Calculated properties

Crystal  Symmetry  System  lab value  Method  Remark  Result
iron nitride Fe3N  C2221, orthorhombic  -  -  DFT (r2SCAN)  -  ΔE_f -0.02 eV atom⁻¹
ThZrO4  P2/c  -  -  HSEsol  -  ΔE_f -3.86 eV atom⁻¹
CGd2O5  Pnma, orthorhombic  -  -  DFT (r2SCAN)  -  ΔE_f -3.01 eV atom⁻¹
Ti2PN  P63/mmc  (10-10) surface, slab: large  -  the study of adsorption in BEEF-vdW (on RPBE's structures)  -  BEEF-vdW ensemble spread of the H* binding energy 0.08 eV
Ca4ClN2  R-3m, rhombohedral  -  -  DFT (r2SCAN)  -  ρ 2.51 g/cm^3; energy relative to competing phases 3 meV/atom; atomisation energy per atom 4.17 eV atom⁻¹; density of states at the Fermi level 0.11 per eV per atom
Zr-Zn-Al compound ZrZn2Al  P4/mmm, tetragonal  (110) slab  -  DFT (PBEsol)  -  specific surface energy 1.94 J/m^2
strontium magnesium tungsten oxide Sr2MgWO6  I4/m, tetragonal  -  -  DFT (r2SCAN)  -  ρ 6.44 g/cm^3; energy relative to competing phases -55 meV/atom; atomisation energy per atom 6.05 eV atom⁻¹
tetradymite-type Bi2Se2Te  -  -  density 7.94 g/cm³ (tetradymite structure, from X-ray cell); Bi2Se2Te (alloy, R-3m): band gap 0.25 eV (ARPES at 10-80 K)  HSE06+D3  -  calculated E_g^dir 1.04 eV; calculated E_g (with SOC) 0.11 eV; ρ 8.07 g/cm^3
copper scandium oxide Cu2Sc2O5  Pna21, orthorhombic  (001) slab  -  r2SCAN+U+rVV10  -  specific surface energy 1.55 J/m^2
calcium scandium oxide CaSc3O5  Cmcm, orthorhombic  -  -  DFT (r2SCAN)  -  ρ 4.00 g/cm^3; energy relative to competing phases 18 meV/atom; atomisation energy per atom 6.72 eV atom⁻¹; density of states at the Fermi level 0.22 per eV per atom
strontium cerium oxide Sr3Ce4O9  C2/m, monoclinic  -  -  DFT (r2SCAN)  the magnetic order is undecided  net magnetic moment μ 0.12 μB/atom
Al2AsBeInSe4  P1, triclinic  -  -  r2SCAN+rVV10  -  ΔE_f -0.82 eV atom⁻¹